Measurements on LiCuO (I4/mmm) find a volume of 11.50 Å³/atom (diffraction). r2SCAN predicts that LiCuO (I4/mmm) has a volume of 11.2 Å3/atom.